Computed values

Q: What does PBEsol give for NiAs-type AlAs (P6$_3$/mmc) (+2% uniaxial strain along [0001]) (remark: without LO-TO splitting)?
A: The highest optical phonon frequency at Γ is 345 cm^-1.
Measurements on unstrained AlAs (zinc blende, F-43m) find a highest zone-centre phonon of 363 cm⁻¹ (Raman).

Q: What does r²SCAN+rVV10 give for CrFe$_4$Pt (F-43m)?
A: The electronic DOS in a window of about ±0.2 eV centered on the Fermi energy is 0.698 states/eV per atom, the degree of spin polarisation around E$_F$ is -27.20 % and the largest on-site spin moment is 3.396 μB.

Task: estimate the r2SCAN result for β-NbNO.
Answer: E$_{form}$ -2.0 eV/atom

Q: What does PET-OMat-S (machine-learned potential) give for Li2ZnGeTe4 (I-4)?
A: The bulk modulus is 26 GPa.

Q: What does GFN1-xTB (tight binding) give for InAl4BAs6 (P3m1) (remark: without LO-TO splitting)?
A: The highest optical phonon frequency at Γ is 604 cm^-1.

Q: What does HSE06 give for LiCu$_2$BiS$_4$ (I-42m) (-1.5% biaxial strain in the (001) plane) (remark: doubtful)?
A: The theoretical bandgap is 0.2 eV.

Q: What does r²SCAN50 give for Cu$_2$Se (P4$_3$2$_1$2) (on the lattice of Cu2S)?
A: The theoretical bandgap is 3.3 eV.
Measurements on unstrained Cu2Se (phase not stated) find a band gap of 1.4 eV (300 K, indirect).

Q: What does r2SCAN give for GaAl6P4As3 (R3m)?
A: The CBM effective mass is 0.33 m_0.

Q: What does HSE06 give for Zr2TaNbGe2 (Immm) (-1.5% biaxial strain in the (001) plane)?
A: The theoretical bandgap is 0.0 eV.

Task: estimate the PBEsol result for LuTaN2O (Pmc21) (remark: without LO-TO splitting).
Answer: highest optical phonon frequency at Γ 915 cm^-1

Task: estimate the LDA+U result for NiSnO3 (R-3).
Answer: net spin moment 0.4 μB/atom

Q: What does HSEsol give for Nb$_5$Ni (P4/mmm)?
A: The theoretical bandgap is 0.0 eV.

Q: What does PBEsol give for Nb$_2$Ta$_2$CN$_3$ (Pm)?
A: The elastic Debye temperature θ$_D$ is 646.9 K.

Task: estimate the HSE06 result for InGa3P2As2 (P3m1) (at 2 GPa).
Answer: average volume per atom 22 Å³/atom

Q: What does r2SCAN give for rock-salt InSe (Fm-3m)?
A: The cell length a is 5.863 Å, the ρ is 6.387 g/cc, the mean nearest-neighbour (NN) spacing is 2.932 Å, the minimum first-shell distance around In is 2.932 Å and the longest center-to-vertex distance in the In coordination polyhedron is 2.932 Å.
When InSe (phase not stated) is measured, the density is 5.55 g/cm³.

Q: What does MACE-MPA-0 (machine-learned potential) give for Cd$_2$HgMgSe$_4$ (Pmm2)?
A: The bulk modulus is 40 GPa.

Task: estimate the PBEsol result for TiSe (P-6m2).
Answer: average volume per atom 16 Å³/atom
In experiments on TiSe (P63/mmc), the volume is 17.06 Å³/atom (diffraction).

Task: estimate the LDA result for Y$_3$InO$_6$ (R3) (remark: doubtful: it includes the strain energy of another functional's geometry).
Answer: mixing energy relative to In$_2$O$_3$ and Y$_2$O$_3$ in the R-3c structure 17.26 meV per atom

Q: What does LAK give for KCl$_2$F (P4/mmm) (remark: doubtful)?
A: The directionally averaged hole effective mass (harmonic mean) is 2.066 m_0.

Task: estimate the r2SCAN result for Hf$_3$ZrO (Pm-3m).
Answer: isotropic Poisson ratio (VRH) 0.260, speed of sound (longitudinal, polycrystalline) 4.644 km/s, transverse acoustic velocity v$_T$ in polycrystalline form 2.646 km/s and elastic Debye temperature θ$_D$ 332.9 K

Task: estimate the r²SCAN+D3(BJ) result for V2TiS5Te (P3m1).
Answer: theoretical bandgap 0.0 eV

Task: estimate the PBEsol result for Na$_2$BeGeSe$_3$S (P1) (-0.75% biaxial strain in the (001) plane).
Answer: strain energy 0.587 meV per atom and mean in-plane stress (negative in compression) -0.546 GPa

Q: What does HISS give for Sn3NO4F3 (R3) (at 5 GPa)?
A: The lowest optical phonon frequency at Γ (imaginary shown as negative) is 56.23 cm^-1.

Q: What does r2SCAN give for Ruddlesden-Popper Sr$_2$TiO$_4$ (+1.2% shear strain between [110] and [001])?
A: The strain energy is 0.445 meV per atom and the shear stress is 0.875 GPa.